DFT results

Compound & Space group & System & measured & Theory & Remark & Cell volume per atom [Å3/atom] \\
\hline
tetragonal Ga$_{3}$B$_{4}$P$_{7}$ & I$\bar{4}$m2, No. 119 & at 6 GPa & - & MACE-MPA-0 (machine-learned potential) & - & 14.1 \\
orthorhombic CsRb$_{2}$MgI$_{5}$ & Immm, No. 71 & - & - & DFT (r2SCAN) & - & 47.0 \\
hexagonal zirconium(II) oxide & - & - & ZrO (Fm-3m): volume 12.33 Å³/atom (diffraction) & hybrid DFT (HSE06) & - & 12.7 \\
cubic BaRuIn$_{3}$ & Pm$\bar{3}$m, No. 221 & - & - & DFT (PBEsol) & - & 27.2 \\
orthorhombic Sn$_{5}$Ge$_{4}$Si & Imm2, No. 44 & at 4 GPa & - & BLYP & - & 29.1 \\
Na3CrH6 & R-3 & - & - & vdW-DF-cx & - & 11.5 \\
tetragonal TaAuAg & P4/nmm, No. 129 & - & - & EAM (force field) & - & 17.5 \\
trigonal Al$_{3}$N$_{2}$As & P3m1, No. 156 & - & - & hybrid DFT (HSE06) & - & 13.7 \\
rhombohedral RbNaBr$_{2}$ & R$\bar{3}$m, No. 166 & - & - & r2SCAN+SOC & - & 33.3 \\
tetragonal PbGaAlSe$_{4}$ & P4/nbm, No. 125 & - & - & DFT (r2SCAN) & - & 26.6 \\
tetragonal PdRh$_{3}$ & P4/mmm, No. 123 & - & - & PET-OMat-S (machine-learned potential) & - & 14.3 \\
tetragonal Mn$_{3}$Co$_{4}$Ge & I4/mmm, No. 139 & - & - & PET-OMat-S (machine-learned potential) & - & 11.6 \\
PdAuO2 & C2/m & - & - & DFT (r2SCAN) & - & 13.9 \\
Ni2Au & Fd-3m & - & - & r2SCAN-L & - & 13.0 \\
rhombohedral Na$_{4}$BaSb$_{2}$ & R$\bar{3}$m, No. 166 & - & - & DFT (r2SCAN) & - & 31.6 \\
tetragonal Rb$_{2}$ZnGeTe$_{4}$ & I$\bar{4}$2m, No. 121 & - & - & rSCAN & - & 34.8 \\
triclinic SnPb$_{2}$O$_{4}$ & P1, No. 1 & - & - & rVV10 & - & 18.4 \\
Heusler-type trimanganese silicide & - & -1.2% uniaxial strain along [001] & unstrained Mn3Si (Fm-3m): volume 11.71 Å³/atom (diffraction) & hybrid DFT (HSE06) & doubtful & 10.8 \\
TaP4 & C2/c & - & - & PET-MAD-S 1.6 (machine-learned potential) & - & 17.2 \\
trigonal CsRbSeF$_{6}$ & P3m1, No. 156 & - & - & hybrid DFT (HSE06) & - & 18.6 \\
rhombohedral Pb$_{2}$TeBr$_{2}$ & R$\bar{3}$m, No. 166 & - & - & DFT-LDA & - & 32.5 \\
KAgZrF6 & P312 & at 20 GPa & - & SCAN+rVV10 & - & 12.3 \\
rhombohedral scandium orthoaluminate & R3c, No. 161 & - & ScAlO3 (Pnma): volume 9.30 Å³/atom (283 K, diffraction) & MACE-MPA-0 (machine-learned potential) & - & 10.0 \\
hexagonal ZrPd$_{2}$Ga & P6$_{3}$/mmc, No. 194 & - & - & r2SCAN+D3(BJ)-ATM & - & 16.9 \\
orthorhombic TiAg & Pmma, No. 51 & -1.2% biaxial strain in the (010) plane & unstrained TiAg (P4/mmm): volume 17.17 Å³/atom (diffraction) & PET-OMat-S (machine-learned potential) & - & 17.2 \\
AsSCl & P21/m & - & - & r2SCAN+D3(BJ) & - & 23.4 \\
Na2TaSBr5 & I4mm & - & - & r2SCAN+rVV10 & - & 29.9 \\
KSbSe2 & C2/c & - & KSbSe2 (P-1): volume 30.48 Å³/atom (diffraction) & DFT (r2SCAN) & - & 33.6 \\
orthorhombic GaB$_{2}$P$_{3}$ & Imm2, No. 44 & - & - & DFT-LDA & - & 13.7 \\
SbTaO4 & Pnc2 & - & SbTaO4 (Pnna): volume 13.37 Å³/atom (diffraction) & MACE-MPA-0+D3(BJ) (machine-learned potential) & - & 13.6 \\
tetragonal Ba$_{2}$NiAgN & P4/mmm, No. 123 & - & - & DFT (PBEsol) & - & 23.0 \\
Ba4MgAl & P4/mmm & - & - & HISS & - & 48.3 \\